Computed values

Task: estimate the DFT-r2SCAN result for YbPt2As2 in Fmmm.
Answer: V/N 19 Å^3/atom

Task: estimate the DFT-r2SCAN result for ordered TiTa0.5Nb0.5 in Pmm2 (1 + 1 superlattice).
Answer: N(E) within ~0.4 eV of EF 1.363 states/eV per atom

Q: What does DFT-PBEsol give for Os2MnCoSn8 in P42_12 (2 + 2 superlattice)?
A: The net magnetization is 0.2 μB per atom.

Q: What does PBEsol+DMFT give for LaZrCo2Ge2 in P-3m1?
A: The largest paramagnetic-state d-shell local moment at long times is 0.226 μB, the largest unscreened (instantaneous) d-shell local moment is 1.448 μB and the QP mass enhancement is 1.314.

Task: estimate the DFT-PBEsol result for NdSF in P4/nmm.
Answer: calculated density 6.302 g/cm3, average nearest-neighbour interatomic distance 2.609 Å, lattice parameter a 3.891 Å, cell length c 6.799 Å and mean bond length at the S site for 13-fold coordination 3.100 Å
As measured, it has a density of 6.06 g/cm³ (tetragonal PbFCl type, X-ray density) and a = 3.939, c = 6.916 Å (single crystal, 293 K, single-crystal X-ray diffraction).

Task: estimate the DFT-HSE06 result for CaAsH in R3m.
Answer: electron effective mass m* 0.34 m_e

Q: What does DFT-HSE06 give for LaVN2 in P4/mmm?
A: The N(E) within ~0.4 eV of EF is 0.193 states/eV per atom.

Task: estimate the DFT-r2SCAN result for TaIr2Co in Ama2.
Answer: V/N 14 Å^3/atom

Q: What does DFT-r2SCAN give for Ta2Mo2CoIrRh2 in Pmmm (2 + 2 superlattice)?
A: The V/N is 15 Å^3/atom.

Q: What does DFT-r2SCAN give for scheelite-type barium molybdate in I4_1/a (remark: doubtful)?
A: The electron effective mass m* is 2.51 m_e.

Task: estimate the DFT-HSE06 result for MnSeS in P3m1 (3 + 3 superlattice).
Answer: calculated Eg 0.0 eV

Task: estimate the SevenNet-0 (machine-learned potential) result for BaCrNiAs2 in I-4m2 (remark: doubtful: it relaxed to a cell whose proportions differ from the given one's by over 8%).
Answer: ΔEf -0.6 eV per atom

Q: What does rVV10 give for a 2D sheet of Ni3GaTe2 (two layers, parallel, Te over Te)?
A: The work function Φ is 4.4 eV.

Task: estimate the DFT-r2SCAN result for ZrRu2SiGe in P4/mmm (1 + 1 superlattice).
Answer: calculated density 8.156 g/cm3, average nearest-neighbour interatomic distance 2.507 Å, lattice parameter a 4.115 Å, cell length c 9.476 Å, mean bond length at the Si site for 5-fold coordination 2.346 Å and mean bond length at the Ge site for 5-fold coordination 2.401 Å

Task: estimate the MACE-MPA-0+D3(BJ) (machine-learned potential) result for BaSr2TeSeS in P1 (1 + 1 superlattice).
Answer: elastic Debye temperature θD 240.5 K

Q: What does DFT-r2SCAN give for BaSrCaIn2Sb4 in P2_1/m (2 + 2 superlattice)?
A: The mean bond length at the Ba site for 7-fold coordination is 3.630 Å and the mean bond length at the Sr site for 7-fold coordination is 3.543 Å.